{"formula": "tetragonal AlIn2P2Sb", "sg": "I-4m2", "xc": "DFT-PBE", "elastic Debye temperature [K]": 278.2}
{"formula": "trigonal Mo2S5Se3W2", "sg": "P3m1", "case": "+1.2% biaxial strain in the (0001) plane", "xc": "PET-MAD-S 1.6+D3(BJ) (machine-learned potential)", "volume [Å³/atom]": 19.3}
{"formula": "MgPbGe2N4", "sg": "Cm", "case": "at 8 GPa", "xc": "revTPSS", "electron effective mass [m_e]": 0.55}
{"formula": "F3Ti", "case": "free-standing 2D crystal", "xc": "WC", "density of states within about 0.2 eV of the Fermi level [states/eV per atom]": 0.991, "spin polarisation near the Fermi level [%]": 100, "largest spin moment on one atom [μB]": 0.723}
{"formula": "half-Heusler MgCuSb", "sg": "F-43m", "case": "+1.5% biaxial strain in the (001) plane", "xc": "DFT-PBE", "volume [Å³/atom]": 20.6, "measured": "unstrained MgCuSb (F-43m): volume = 19.55 Å³/atom (diffraction)"}
{"formula": "tetragonal Hf2O9Sr3Zr", "sg": "P4/mmm", "case": "+3% biaxial strain in the (001) plane", "xc": "DFT-PBEsol", "energy relative to the unstrained cell [meV/atom]": 28.45, "mean in-plane stress, positive in tension [GPa]": 10.19}
{"formula": "SnO2", "sg": "P42/nmc", "xc": "HSE03", "computed smallest direct gap [eV]": 2.394, "measured": "SnO2 (rutile, P42/mnm): band gap = 3.7 eV (0 K)"}
{"formula": "GaB4N5", "sg": "R3m", "case": "-1% biaxial strain in the (10-10) plane", "xc": "PET-OMat-S (machine-learned potential)", "energy relative to the unstrained cell [meV/atom]": 3.310, "mean in-plane stress, positive in tension [GPa]": -7.829}